First-principles data

Formula  Space group  Case  Functional  Remark  Result  expt.
Heusler Fe$_2$TiSn (311) surface  -  -  r²SCAN+rVV10  -  surface energy σ 2.16 J m⁻²  -
orthorhombic TiW$_2$O$_6$  Pbcn, No. 60  -  HSE06  -  theoretical E$_g$ 0.24 eV  -
RhPtSe₂Cl₂  No. 11  -  rev-vdW-DF2  -  ρ 6.74 g cm⁻³; ΔE vs. competing phases 37 meV atom⁻¹; DOS(E$_F$) 0.18 per eV per atom  -
orthorhombic SrSiO$_2$(OH)$_2$  P2$_1$2$_1$2$_1$, No. 19  -  HSE06  -  theoretical E$_g$ 7.05 eV  -
orthorhombic Fe$_2$O$_3$  Cmc2$_1$, No. 36  -  r²SCAN+U  -  atomic volume 15.9 Å³ per atom  Fe2O3 (R-3c): volume 10.06 Å³/atom (diffraction)
triclinic Cs$_5$Cu$_3$Sn$_2$S$_8$  P1, No. 1  -  r²SCAN+rVV10  -  theoretical lowest direct bandgap 1.88 eV  -
orthorhombic Mn$_2$AsTe  Pna2$_1$, No. 33  -  r²SCAN  -  ρ 4.72 g cm⁻³; ΔE vs. competing phases 207 meV atom⁻¹; cohesion energy 3.22 eV per atom; DOS(E$_F$) 0.32 per eV per atom  -
orthorhombic MgSc$_2$HfTe$_6$  Fdd2, No. 43  -  r²SCAN+rVV10  -  E$_{form}$ -1.18 eV per atom  -
rhombohedral ZrTiW$_2$N$_5$  R3m, No. 160  -  r²SCAN  -  magnetic moment 0.00 Bohr magnetons per atom  -
orthorhombic Tm$_2$TiO$_5$  Pnma, No. 62  -  r²SCAN  -  atomic volume 12.8 Å³ per atom  -
hexagonal NaZr$_6$Ni$_3$As$_7$ (0001) surface  P$\bar{6}$m2, No. 187  treated as non-magnetic  r²SCAN  -  WF 1.85 eV  -
orthorhombic CdZn$_2$Sn$_3$N$_6$ (210) surface  Pna2$_1$, No. 33  -  r²SCAN+rVV10  may be polar  surface energy σ 1.74 J m⁻²  -
orthorhombic Cs$_2$Hg$_3$C$_{22}$  Cmmm, No. 65  -  r²SCAN  -  magnetic moment 0.00 Bohr magnetons per atom  -
Sr3BiAs3  P213  -  r²SCAN+rVV10  -  weighted surface energy γ̄ (Wulff shape) 0.74 J m⁻²; flatness of the Wulff construction 1; equilibrium crystal shape (ECS) elongation 1; ECS sphericity 0.95; E$_{form}$ (5 nm NP) -0.932 eV per atom  -
LiCa3RuO6  R-3c  -  r²SCAN  -  bulk modulus B$_0$ 114 GPa  -
rhombohedral NiMnAl$_2$O$_6$  R3, No. 146  -  r²SCAN+U  -  ρ 4.87 g cm⁻³; ΔE vs. competing phases 18 meV atom⁻¹  -
trigonal Ti$_{10}$C$_9$Sb$_2$  P$\bar{3}$m1, No. 164  -  r²SCAN  -  atomic volume 12.2 Å³ per atom  -
tetragonal Ni$_5$CuZn$_2$N (201) surface  P4/mmm, No. 123  -  the study of adsorption in HSE06 (starting from r²SCAN's structures)  -  HSE06 ΔE$_{ads}$(N) -0.41 eV; HSE06 ΔE$_{ads}$(O) -0.42 eV; HSE06 adsorption energy difference ΔE_N* − ΔE_O* 0.01 eV  -
PbBr2  P-3m1  -  r²SCAN+rVV10  -  shear elastic modulus 7 GPa; elastic modulus 19 GPa  -
MgNiIr4Zn2  Pmm2  -  r²SCAN  -  shear elastic modulus 95 GPa; elastic modulus 250 GPa  -
Mn4N3  I4/mmm  -  r²SCAN  -  magnetic moment 0.11 Bohr magnetons per atom  -
tetragonal SrMn$_2$N$_4$  I422, No. 97  -  r²SCAN  -  magnetic moment 0.00 Bohr magnetons per atom  -
trigonal ordered Na$_{0.5}$Li$_{0.5}$ScTe$_2$ (10$\bar{1}$4) surface  P$\bar{3}$m1, No. 164  -  r²SCAN+rVV10  -  surface energy σ 0.49 J m⁻²  -
orthorhombic SrLa$_6$Al$_2$ThN$_6$  Amm2, No. 38  -  r²SCAN  -  magnetic moment 0.00 Bohr magnetons per atom  -
tetragonal Zn$_2$SbI  I$\bar{4}$2d, No. 122  -  HSE06  -  theoretical E$_g$ 2.08 eV  -
tetragonal MgZrN$_2$  I4$_1$/amd, No. 141  -  r²SCAN  -  ρ 5.21 g cm⁻³; ΔE vs. competing phases -112 meV atom⁻¹; cohesion energy 5.85 eV per atom  -
Zr2IrAl3  P63/mmc  -  r²SCAN  -  current spin polarization P (majority minus minority) 5 %; minimum plasma frequency over all directions 2.18 eV; largest plasma energy ħω_p along any direction 4.40 eV; resistivity–MFP product 20.2 10⁻¹⁶ Ω m²; best-axis ρλ product 11.1 10⁻¹⁶ Ω m²; (ρλ)_max (worst axis) 34.1 10⁻¹⁶ Ω m²  -
rhombohedral RbY$_2$ThSb$_2$Te$_2$  R$\bar{3}$m, No. 166  -  r²SCAN+rVV10  -  E$_{form}$ -1.44 eV per atom  -
orthorhombic CaPt  Pnma, No. 62  -  r²SCAN  -  ρ 8.56 g cm⁻³; ΔE vs. competing phases 35 meV atom⁻¹; cohesion energy 4.82 eV per atom; DOS(E$_F$) 0.03 per eV per atom  -
Pb2Gd2O7  Fd-3m  interstitial Cu  r²SCAN  -  binding energy E$_b$ of one inserted Cu atom -1.95 eV; effective volume of one added copper atom 23.1 Å3; total magnetic moment of the cell with one extra Cu atom relative to the pristine cell 1 μ_B  -
In7SiCAs7S32  P1  -  r²SCAN+rVV10  -  theoretical E$_g$ 1.71 eV  -
orthorhombic Pb$_4$O$_3$Br$_2$  Pbam, No. 55  -  HSE06+D3  -  magnetic moment 0.00 Bohr magnetons per atom  -